DFT results

Compound & Space group & Case & measured & Functional & Remark & Result \\
\hline
Heusler TiCo$_2$Sn & Fm$\bar{3}$m, no. 225 & uniaxial strain ∥ [110]: +2% & - & PBEsol & doubtful & DOS within ~0.2 eV of E$_F$ 0.420 states/eV per atom; spin polarisation of the electronic states near the Fermi level 35.05 % \\
Cd5 S4 Se1 & Imm2, no. 44 & - & - & HSE06@PBE & - & computed smallest direct gap 1.789 eV \\
antimony tetroxide & P4$_2$/mnm, no. 136 & - & - & WC & doubtful: it includes the strain energy of another functional's geometry & energy relative to the C2/c phase 190.7 meV/atom \\
Al1 Fe1 Ni2 & P4/mmm, no. 123 & cell parameters taken from Ni$_2$MnFe & - & revPBE & - & net magnetization 0.84 Bohr magnetons per atom \\
wurtzite GaN & P63mc & +3% biaxial strain in the (11-20) plane, other dimensions held & - & PBE+D3 & - & elastic strain energy 25.71 meV/atom; average in-plane normal stress (+ tensile, − compressive) 11.04 GPa \\
Eu4 Ge1 S8 Si1 & Pmc2$_1$, no. 26 & - & - & PBE+U & - & maximum local spin moment 6.740 Bohr magnetons \\
I3 Li2 & R$\bar{3}$c, no. 167 & - & - & SevenNet-l3i5 (machine-learned potential) & - & atomic volume 31.1 Å³ per atom \\
Mg1 O8 Sn1 V2 & Amm2, no. 38 & - & - & PBE & - & density ρ 4.119 g cm⁻³; average nearest-neighbour interatomic distance 1.861 Å; lattice constant a 5.946 Å; unit cell dimension b 5.462 Å; c-axis length 9.257 Å; average of the 4 shortest interatomic distances from the Sn site 1.982 Å \\
VZr & Pm-3m & +2.4% uniaxial strain along [001], other dimensions held & - & MACE-MPA-0 (machine-learned potential) & - & elastic strain energy 4.254 meV/atom; longitudinal stress in uniaxial tension (+) or compression (−) 3.039 GPa \\
scheelite-type silver perrhenate & - & - & - & r2SCAN & - & CBM effective mass 1.03 m_0 \\
InGa2N3 & P3m1 & - & - & PET-OMAD-S (machine-learned potential) & - & atomic volume 12.7 Å³ per atom \\
Nb1 Se6 Te2 W3 & Pm, no. 6 & uniaxial strain ∥ [010]: +0.8% & - & optB88-vdW & - & elastic strain energy 0.638 meV/atom; longitudinal stress in uniaxial tension (+) or compression (−) 1.099 GPa \\
trigonal tellurium & P3$_1$21, no. 152 & P = 1.5 GPa & Te (P3221) at ambient pressure: highest zone-centre phonon = 141 cm⁻¹ (Raman at room temperature) & PBE+D3(BJ) & without LO-TO splitting & top zone-centre optical mode 127 cm⁻¹ \\
thallium indium disulfide & R$\bar{3}$m, no. 166 & - & - & r2SCAN & - & CBM effective mass 0.26 m_0 \\
Mo1 O8 Ta2 V1 & Cm, no. 8 & - & - & revPBE & - & DOS within ~0.4 eV of E$_F$ 0.288 states/eV per atom; spin polarisation of the electronic states near the Fermi level -1.57 %; maximum local spin moment 2.000 Bohr magnetons \\
cadmium metastannate & R32, no. 155 & (11$\bar{2}$0) plane strained biaxially by +1% & - & MACE-MPA-0 (machine-learned potential) & - & elastic strain energy 1.516 meV/atom; average in-plane normal stress (+ tensile, − compressive) 1.804 GPa \\
Ge2 Hf1 Si2 Ti1 & C2, no. 5 & - & - & r2SCAN & - & minimum distance from Ti to its nearest neighbors 2.646 Å; maximum distance from Ti to its first-shell neighbors 3.331 Å \\
zirconium silicate & F$\bar{4}$3m, no. 216 & P = 5 GPa & ZrSiO4 (I41/amd) at ambient pressure: band gap = 7.1 eV (estimate from synchrotron-excited luminescence spectra) & r2SCAN & - & computed VBM–CBM gap 5.47 eV \\
Sr2HfSnO6 & P4/mmm & - & - & PBE & - & atomic volume 14.1 Å³ per atom \\
Bi1 I4 Li1 & Imma, no. 74 & (001) plane strained biaxially by +1% & - & PBE & - & CBM effective mass 0.41 m_0 \\
A15 V3Pt & Pm-3n & +3% biaxial strain in the (110) plane, other dimensions held & - & PBE & - & average nearest-neighbour interatomic distance 2.511 Å; minimum distance from Pt to its nearest neighbors 2.709 Å; maximum distance from Pt to its first-shell neighbors 2.759 Å \\
Hf3 S2 Se3 Te1 & P3m1, no. 156 & (0001) plane strained biaxially by +1.2% & - & r2SCAN+D3(BJ) & - & elastic strain energy 2.992 meV/atom; average in-plane normal stress (+ tensile, − compressive) 1.681 GPa \\
VZn3 & Pm-3m & - & - & SCAN & - & computed VBM–CBM gap 0.00 eV \\
selenium & P3$_1$21, no. 152 & - & Se (phase not stated): bulk modulus = 9.1 GPa (measurement temperature between 1 and 300 K) & PBEsol+D3 & - & compression modulus 40 GPa \\
O6 Sn1 Sr2 Ti1 & P4/mmm, no. 123 & - & - & MACE-MPA-0 (machine-learned potential) & - & atomic volume 13.0 Å³ per atom \\
Al1 Lu1 O6 Sc2 & P$\bar{6}$m2, no. 187 & P = 1.5 GPa & - & LAK & - & atomic volume 12.2 Å³ per atom \\
CsCl-type CoSi & Pm-3m & - & - & RPBE & - & maximum local spin moment 0.664 Bohr magnetons \\
Ru4Ge3C & R3 & - & - & PBE & doubtful: the gap is so narrow that the bands may be crossed or inverted & computed VBM–CBM gap 0.06 eV \\
rock-salt ZrN & Fm-3m & - & bulk modulus = 249 GPa (cubic rocksalt) & PBE & - & compression modulus 250 GPa \\
MgZnSi2O6 & Pmc21 & on the lattice of MgZnGe2O6 & - & PBE & - & harmonic mean of the directional hole effective masses 5.234 m_0 \\
MoSSe & P-6m2 & +2% biaxial strain in the (0001) plane, other dimensions held & - & MACE-MPA-0+D3(BJ) (machine-learned potential) & - & lowest zone-centre optic mode frequency (negative when imaginary) 16.63 cm⁻¹ \\
Bi1 Li5 O1 & F$\bar{4}$3m, no. 216 & - & - & PBEsol & - & atomic volume 17.0 Å³ per atom \\